First-principles data

Calculations on K3Y2BiS6 [C2/m] with r²SCAN yield a r2SCAN band gap before spin-orbit correction of 3.07 eV.
Calculations on bismuth magnesium hafnium oxide (Bi2MgHfO6) [P21/c] with r²SCAN yield a r2SCAN band gap before spin-orbit correction of 3.44 eV.
Calculations on barium calcium vanadium oxide (BaCa2V2O8) [R-3] with r²SCAN yield a r2SCAN band gap before spin-orbit correction of 4.15 eV.
Calculations on LiPbGaF6 [P312] with r²SCAN yield a r2SCAN band gap before spin-orbit correction of 5.52 eV.
Calculations on lanthanum indium sulfide (LaIn3S6) [P21/m] with r²SCAN yield a r2SCAN band gap before spin-orbit correction of 1.50 eV.
With r²SCAN, we obtain for sodium zinc tin sulfide (Na2ZnSn2S6) [Fdd2] a r2SCAN band gap before spin-orbit correction of 2.21 eV. Measurements on Na2ZnSn2S6 (Fdd2) find a band gap of 2.71 eV (orthorhombic).
Calculations on scandium oxide [Pna21] with r²SCAN yield a r2SCAN band gap before spin-orbit correction of 4.74 eV. Measurements on Sc2O3 (Ia-3) find a band gap of 6.3 eV.
With r²SCAN, we obtain for SrPS4 [P-1] a r2SCAN band gap before spin-orbit correction of 2.35 eV.
With r²SCAN, we obtain for rubidium acetylide [Pnma] a r2SCAN band gap before spin-orbit correction of 3.99 eV.
Calculations on YSrIO6 [P-31c] with r²SCAN yield a r2SCAN band gap before spin-orbit correction of 3.41 eV.
With r²SCAN, we obtain for C15H11NO3 [P-1] a r2SCAN band gap before spin-orbit correction of 2.93 eV.
Calculations on TlHS4 [P-1] with r²SCAN yield a r2SCAN band gap before spin-orbit correction of 1.79 eV.
With r²SCAN, we obtain for HgAsF6Cl [C2] a r2SCAN band gap before spin-orbit correction of 2.64 eV.
Calculations on C22H28Ag2N4O10S2 [P-1] with r²SCAN yield a r2SCAN band gap before spin-orbit correction of 2.12 eV.
With r²SCAN, we obtain for lithium uranium nitride (Li3UN3) [Pm-3m] a r2SCAN band gap before spin-orbit correction of 0.31 eV.
With r²SCAN, we obtain for LiGeTaO5 [C2/c] a r2SCAN band gap before spin-orbit correction of 4.37 eV.
With r²SCAN, we obtain for BiSbF8 [P21/m] a r2SCAN band gap before spin-orbit correction of 4.29 eV.
Calculations on phospham [P2/c] with r²SCAN yield a r2SCAN band gap before spin-orbit correction of 5.50 eV.
Calculations on RbNaPtF6 [P312] with r²SCAN yield a r2SCAN band gap before spin-orbit correction of 3.41 eV.
Calculations on Sc2YIO8 [Cmmm] with r²SCAN yield a r2SCAN band gap before spin-orbit correction of 2.21 eV.
Calculations on NaMgInCl6 [P-31c] with r²SCAN yield a r2SCAN band gap before spin-orbit correction of 4.40 eV.
With r²SCAN, we obtain for lanthanum silver telluride (La5AgTe8) [I-4] a r2SCAN band gap before spin-orbit correction of 1.35 eV.
Calculations on LaSiAs3 [Pna21] with r²SCAN yield a r2SCAN band gap before spin-orbit correction of 0.13 eV.
Calculations on Cs5AsSe4F2 [Amm2] with r²SCAN yield a r2SCAN band gap before spin-orbit correction of 1.64 eV.
Calculations on C5H11N3S [P21/c] with r²SCAN yield a r2SCAN band gap before spin-orbit correction of 3.17 eV.
With r²SCAN, we obtain for MgRbAsCl6 [P312] a r2SCAN band gap before spin-orbit correction of 3.87 eV.
Calculations on SrTeCl6 [R-3] with r²SCAN yield a r2SCAN band gap before spin-orbit correction of 3.21 eV.
Calculations on Sn2SF2 [C2/m] with r²SCAN yield a r2SCAN band gap before spin-orbit correction of 1.73 eV.
With r²SCAN, we obtain for C15H19NO3S [P-1] a r2SCAN band gap before spin-orbit correction of 3.82 eV.
With r²SCAN, we obtain for ThRb2I5Cl [I4mm] a r2SCAN band gap before spin-orbit correction of 3.33 eV.
With r²SCAN, we obtain for Rb4ZnH6 [Cm] a r2SCAN band gap before spin-orbit correction of 3.54 eV.
With r²SCAN, we obtain for cesium lithium chromate [P21/c] a r2SCAN band gap before spin-orbit correction of 3.35 eV.